Calculated properties

| compound | symmetry | system | measured | theory | remark | result |
|---|---|---|---|---|---|---|
| delta-TiH2 | - | -1.2% uniaxial strain along [111] | - | GGA-PBEsol | without LO-TO splitting | highest Γ-point phonon frequency 1338 cm-1 |
| HfZrS4 | C2/m | +1% biaxial strain in the (100) plane | - | PBE+D3(BJ) | - | hole effective mass mh* harmonically averaged over directions 0.651 m_e; strain energy per atom 2.070 meV atom⁻¹; mean in-plane stress σ∥ (positive = tensile) 1.595 GPa |
| ordered CuCl0.5Br0.5 | P3m1 | - | - | SevenNet-l3i5 (machine-learned potential) | - | Hill-averaged shear modulus GH 9.94 GPa; Hill Young's modulus EH 27.85 GPa; single-crystal elastic constant C11 59.54 GPa; single-crystal elastic constant C12 42.19 GPa; single-crystal elastic constant C13 37.34 GPa; single-crystal elastic constant C33 71.10 GPa |
| KLiSe | P4/nmm | -0.8% uniaxial strain along [100] | - | PBE+D4 | - | strain energy per atom 0.218 meV atom⁻¹; axial stress under uniaxial loading (tensile positive) -0.365 GPa |
| GaAs | Fm-3m | on the lattice of InAs | unstrained GaAs (F-43m): bulk modulus 74.8 GPa (single crystal, 300 K, from single-crystal elastic constants) | GFN1-xTB (tight binding) | - | B0 70 GPa |
| TiVCN | P3m1 | on the lattice of TiNbCN | - | GGA-PBEsol | - | net magnetization 0.23 μB/atom |
| La2ScAlO6 | I4/m | +3% biaxial strain in the (001) plane | - | r²SCAN | - | effective mass of electrons 0.76 m_e |
| anhydrite II (CaSO4) | - | +1.6% uniaxial strain along [100], other dimensions held | - | mBJ | doubtful | hole effective mass mh* harmonically averaged over directions 5.601 m_e |
| Al4NPAs2 | R3m | at 6 GPa | - | GFN1-xTB (tight binding) | - | mean atomic volume 18.0 Å³ per atom |
| Pb2HfTiO6 | I4/m | -2.25% biaxial strain in the (001) plane | - | PET-OMat-S (machine-learned potential) | - | strain energy per atom 11.91 meV atom⁻¹; mean in-plane stress σ∥ (positive = tensile) -6.505 GPa |
| ordered Ba0.5Sr0.5RuO3 | Imm2 | at 10 GPa | - | r²SCAN | - | mean density of states in a window of roughly ±0.2 eV centred on EF 0.233 states/eV per atom; spin polarization around the Fermi energy -90.57 %; largest atomic spin magnetic moment 1.399 Bohr magnetons |
| HfO2 | Pca21 | -1.6% uniaxial strain along [010] | unstrained HfO2 (monoclinic, P21/c): smallest direct gap 5.61 eV (powder, 300 K, diffuse reflectance) | HSE06@PBE | - | calculated minimum direct band gap 6.515 eV |
| CsCl-type AgZn | - | +1.5% uniaxial strain along [110] | - | GGA-PBE | doubtful: the k-mesh, or the interpolation on it, may be too coarse | strain energy per atom -1.666 meV atom⁻¹; axial stress under uniaxial loading (tensile positive) -0.105 GPa |
| Ta2B | P-3m1 | on the lattice of Ta2C | unstrained Ta2B (C16 (Al2Cu type), I4/mcm): band gap 0 eV (a metal, no gap) | GGA-PBEsol | - | calculated VBM–CBM gap 0.00 eV |
| Mo3Si | Fm-3m | - | - | MS2 | - | mean density of states in a window of roughly ±0.2 eV centred on EF 0.671 states/eV per atom; avg. Fermi velocity vF 4.716 10⁵ m/s |
| fluorite CaF2 | - | +1.5% uniaxial strain along [110], other dimensions held | unstrained CaF2 (Fm-3m): band gap 12.0 eV | GW (G0W0@PBE) | - | calculated VBM–CBM gap 10.41 eV |
| In2SbBi | P4mm | - | - | r2SCAN+D3(BJ) | doubtful: it includes the strain energy of another functional's geometry | ΔHf -0.01 eV atom⁻¹ |
| ScBAl2N4 | P-42m | - | - | GGA-PBE | - | ΔHf -1.08 eV atom⁻¹ |
| La2MoN2O2 | P-6m2 | - | - | GGA-PBEsol | doubtful | spin polarization around the Fermi energy -25.54 % |
| K2Hf4Cr2O13 | C2/m | - | - | PBE+U | - | mean atomic volume 14.3 Å³ per atom |
| Au2PbSnO4 | P-3m1 | - | - | r²SCAN | - | mean density of states in a window of roughly ±0.2 eV centred on EF 0.352 states/eV per atom |
| Au2S3 | Fdd2 | - | - | r²SCAN | - | mean atomic volume 20.9 Å³ per atom |
| ordered InSe0.5S0.5 | - | two-dimensional crystal | - | revTPSS | - | calculated VBM–CBM gap 1.96 eV |
| ordered Cd0.5Hg0.5ZrS3 | R32 | +1.6% biaxial strain in the (0001) plane | - | LDA | - | effective mass of electrons 0.38 m_e |